Computed values

PET-OMat-S (machine-learned potential) run on TiSn2S4Se2 (C2/m), 2D sheet, 1 layer (remark: doubtful: it includes the strain energy of another functional's geometry) finished: heat of formation = -0.6 eV/atom
DFT-PBEsol run on Mo2CoS4 (C2/m), (100) surface, 11.0 Å film finished: avg. NN distance rNN = 2.253 Å, distance between the top and bottom atomic planes of the slab = 10.13 Å, minimum atomic pair distance r_min = 2.183 Å
DFT-PBE run on quartz (SiO2) (P3121), Sb(Si) defect, 16.7% Sb finished: total spin magnetic moment of the cell = 1 μB, maximum local spin moment = 0.489 μB
DFT-PBEsol run on FeSbAs (Pmn21) finished: lattice constant a = 3.004 Å, cell parameter along the b axis = 5.493 Å, unit-cell parameter c = 6.180 Å, ρ = 8.225 g/cc, avg. NN distance rNN = 2.400 Å, minimum atomic pair distance r_min = 2.343 Å
rev-vdW-DF2 run on 1T-VTe2 finished: V/N = 25 Å³ per atom; vs expt.: VTe2 (C2/m): volume = 24.47 Å³/atom (diffraction)
DFT-PBE run on VF2 (P42/mnm), v(F)^0 defect, under +0.5% of biaxial strain in the (001) plane, 24-atom cell finished: total spin magnetic moment of the cell = 24.94 μB, maximum local spin moment = 3.405 μB
PET-OMat-S+D3(BJ) (machine-learned potential) run on Hf2ZrPtS8 (P-1) finished: heat of formation = -1.3 eV/atom
PBE+D3(BJ) run on BiSbO2Br2 (Imma) finished: V/N = 20 Å³ per atom
DFT-HSE06 run on Sn3SeTe2 (P-3m1), (10-10) facet, 7.6 Å film finished: IP = 5.1 eV
DFT-HSE06 run on Sr (Fm-3m), (001) surface, 18.0 Å film finished: computed Eg = 0.0 eV; vs expt.: bulk Sr (Fm-3m): band gap = 0 eV (a metal, no gap)
rSCAN run on cubic BaSnO3, V(Sn)^0 defect, 40-atom cell (remark: doubtful: the moment doesn't fit the electron count, so bands are partly filled on this k-mesh) finished: computed widest gap in the density of states around EF = 2.153 eV, computed ε(lowest unoccupied) − ε(highest occupied) = 0.000 eV; vs expt.: undoped BaSnO3 (perovskite, Pm-3m): band gap = 3.1 eV
revPBE run on PtInGa (F-43m), (110) facet, 6.5 Å film finished: DOS within ~0.2 eV of EF = 0.596 states/eV per atom
MACE-MPA-0 (machine-learned potential) run on fcc Rh, (001) facet, 5.7 Å film finished: E_surf = 2.3 J/m^2
DFT-PBEsol run on Ta2NbSi6 (C222), (001) facet, 6.6 Å film finished: DOS within ~0.2 eV of EF = 0.847 states/eV per atom
DFT-r2SCAN run on Zr4SiN3 (P2/m) finished: lattice constant a = 5.780 Å, cell parameter along the b axis = 3.194 Å, unit-cell parameter c = 6.134 Å, ρ = 6.399 g/cc, avg. NN distance rNN = 2.303 Å, Si–neighbour distance averaged over the 6 closest atoms = 2.630 Å
DFT-r2SCAN run on FeSe (P4/nmm), 2D sheet, 1 layer (remark: doubtful: it includes the strain energy of another functional's geometry) finished: heat of formation = 0.0 eV/atom